Task: estimate the HSEsol result for Nb7Ti [No. 139].
Answer: volume 17.4 A^3/atom

Q: What does DFT (r2SCAN) give for Co3NiAl2 [No. 8] (remark: doubtful)?
A: The volume is 11.8 A^3/atom.

Q: What does PET-OMAD-S (machine-learned potential) give for Sc5Ge3 [No. 193] (+2.4% [1-100] uniaxial strain)?
A: The volume is 19.8 A^3/atom.

Q: What does DFT-PBEsol give for ZnIn2 [No. 225]?
A: The volume is 22.9 A^3/atom.

Task: estimate the TM result for InGeSb [No. 186].
Answer: volume 24.7 A^3/atom

Task: estimate the MACE-MPA-0 (machine-learned potential) result for Co2PtMn [No. 47].
Answer: volume 12.8 A^3/atom

Task: estimate the HSE06+D3 result for ScHTeSe [Cmc21].
Answer: volume 24.4 A^3/atom

Task: estimate the optPBE-vdW result for beta-InSe.
Answer: volume 31.6 A^3/atom

Task: estimate the BEEF-vdW result for MgPb4SSe4 [No. 87] (under 3 GPa pressure).
Answer: volume 26.9 A^3/atom

Task: estimate the PET-MAD-S 1.6+D3(BJ) (machine-learned potential) result for Be2Mg5S4Se3 [No. 160].
Answer: volume 21.3 A^3/atom

Q: What does DFT (r2SCAN) give for IrWO4 [No. 109] (-0.8% [100] uniaxial strain)?
A: The volume is 11.1 A^3/atom.

Task: estimate the DFT-PBEsol result for Ge7Si6C3 [No. 160] (under 6 GPa pressure).
Answer: volume 16.3 A^3/atom

Task: estimate the OFR2 result for epsilon-Ti2N [P42/mnm].
Answer: volume 12.2 A^3/atom
In experiments on it, the volume is 12.37 Å³/atom (diffraction).

Task: estimate the MACE-MPA-0 (machine-learned potential) result for fluorite CaF2 (-0.5% [111] uniaxial strain).
Answer: volume 14.1 A^3/atom
Measurements on unstrained CaF2 (Fm-3m) find a volume of 13.59 Å³/atom (diffraction).

Task: estimate the HISS+SOC result for Pb3Hg2S5 [No. 139].
Answer: volume 24.3 A^3/atom

Task: estimate the MACE-MPA-0 (machine-learned potential) result for HfScRu [No. 47] (+1.5% [010] uniaxial strain).
Answer: volume 18.8 A^3/atom